TbCoSi2 (Cmcm): theory against experiment

Volume: calculated: DFT (PBE) 16.25 Å³/atom; r2SCAN meta-GGA 16.14 Å³/atom | measured: 16.27 Å³/atom (diffraction); 16.33 Å³/atom (diffraction)